Calculated properties

Crystal, Symmetry, Theory, Volume [Å³/atom], lab value
InHg2Ag3, P2/c, r2SCAN, 19.7, -
indium vanadate, P21/m, r2SCAN+U, 12.7, InVO4 (Cmcm): volume 13.53 Å³/atom (diffraction)
NiTeSe, Pnma, PBEsol, 19.3, -
Sc3SbSe6, C2/m, HSE06, 25.8, -
MgTcC2, P63/mmc, r2SCAN, 10.3, -
Zr2MgTe3, R-3m, r2SCAN, 24.9, -
Sr2Sn2V4WMoO22, P1, r2SCAN, 14.6, -
PbNb6TaZr2, P4/nmm, r2SCAN, 19.9, -
magnesium antimonide, I41/acd, r2SCAN, 29.4, Mg3Sb2 (P-3m1): volume 26.18 Å³/atom (diffraction)
GeAs2Te4, R-3m, r2SCAN+rVV10, 27.6, -
Ta4AlTe4, Pbam, rev-vdW-DF2, 26.1, -
Al4Ga, P-3m1, r2SCAN, 16.3, -